Calculated properties

crystal; symmetry; system; theory; result; measured
hcp Ru; P63/mmc; -; RPBE; volume 14.0 Å³ per atom; volume 13.55 Å³/atom (diffraction)
rhombohedral ZnSnO3 (zinc tin oxide); R3m, #160; +2.4% biaxial (0001) strain at constant perpendicular cell length; rev-vdW-DF2; "energy relative to the unstrained cell 13.51 meV/atom; mean in-plane stress, positive in tension 7.396 GPa"; -
orthorhombic Ru2Ir intermetallic; Immm, #71; -; DFT-PBE; volume 14.0 Å³ per atom; -
CdCrF4; I4/mcm; +3% shear strain between [110] and [001]; DFT-PBE; "mean distance to the nearest neighbour 2.045 Å; shortest distance from Cr to its first shell of neighbours 1.970 Å; longest distance from Cr to its first shell of neighbours 1.998 Å"; -
rhombohedral ordered AlP0.4As0.4Sb0.2; R3m, #160; -; PBE+D3(BJ); hole mass (harmonic mean over directions) 0.298 m_e; -
Ag3Cu2Cl5; C2/m; -3% biaxial strain in the (010) plane, other dimensions held; DFT-PBEsol; "mean distance to the nearest neighbour 2.374 Å; shortest distance from Cl to its first shell of neighbours 2.249 Å; longest distance from Cl to its first shell of neighbours 2.703 Å"; -
orthorhombic ZrNb2N3 (zirconium niobium nitride); Immm, #71; (001) biaxial strain, ε = -1%; DFT-r2SCAN; "lattice constant a 3.120 Å; lattice constant b 4.395 Å; lattice constant c 9.723 Å; density 7.946 g/cm³; mean distance to the nearest neighbour 2.198 Å; shortest distance from Zr to its first shell of neighbours 2.198 Å"; -
SnPbSi; Cm; -; DFT-PBE; "density 6.029 g/cm³; mean distance to the nearest neighbour 2.709 Å; lattice constant a 14.97 Å; lattice constant b 4.481 Å; lattice constant c 6.431 Å; β of the conventional cell 115.3 °"; -